Computed values

* Li2Cs2SeS (No. 11): DFT-HSE06 calculated minimum direct energy gap 3.42 eV, calculated Eg (with SOC) 3.28 eV, D_calc 3.39 g/cm³, E_compound − E_competing phases 31 meV/atom
* Tl2Cd7Te10 (C2): DFT-HSE06 calculated minimum direct energy gap 0.97 eV
* Tl2S (No. 64): r2SCAN+rVV10 calculated minimum direct energy gap 0.68 eV [measured: Tl2S (R-3): band gap = 1.0 eV (approximate)]
* KCuBeTiSe3S (Ama2): DFT-HSE06 calculated minimum direct energy gap 2.41 eV
* AlMgAgS3 (No. 20): DFT-HSE06 calculated minimum direct energy gap 2.83 eV
* Zn3MgTe4 (No. 121): DFT-HSE06 calculated minimum direct energy gap 2.40 eV, calculated Eg (with SOC) 2.09 eV [measured: Zn3MgTe4 (alloy, F-43m): band gap = 2.4 eV (UV-vis-NIR transmittance)]
* Sc2AlSbS6 (R-3): r2SCAN+rVV10 calculated minimum direct energy gap 1.63 eV
* AlY3O6 (No. 148): DFT-HSE06 calculated minimum direct energy gap 6.37 eV, calculated Eg (with SOC) 6.37 eV